{"compound": "Li2CdGeS4", "space_group": "Pmn21", "method": "HSE06", "lattice constant a [Å]": 7.778, "lattice constant b [Å]": 6.864, "lattice constant c [Å]": 6.405, "density [g/cm³]": 3.178, "mean distance to the nearest neighbour [Å]": 2.302, "shortest distance between two atoms [Å]": 2.216, "experiment": "a = 7.737, b = 6.85, c = 6.369 Å (single crystal, 295 K, single-crystal X-ray diffraction, on the paper's own axes)"}
{"compound": "Li2RaSnSe4", "space_group": "I-42m", "method": "PBEsol", "lattice constant a [Å]": 7.131, "lattice constant c [Å]": 8.583, "density [g/cm³]": 5.133, "mean distance to the nearest neighbour [Å]": 2.665, "mean distance from Li to its 4 nearest neighbours [Å]": 2.646}
{"compound": "ZrTaNi2Ge4", "space_group": "P4mm", "method": "r2SCAN", "lattice constant a [Å]": 3.721, "density [g/cm³]": 9.166, "mean distance to the nearest neighbour [Å]": 2.532, "mean distance from Ta to its 12 nearest neighbours [Å]": 2.812}
{"compound": "TaNi6Ga", "space_group": "P-6m2", "method": "r2SCAN", "lattice constant a [Å]": 5.081, "lattice constant c [Å]": 4.128}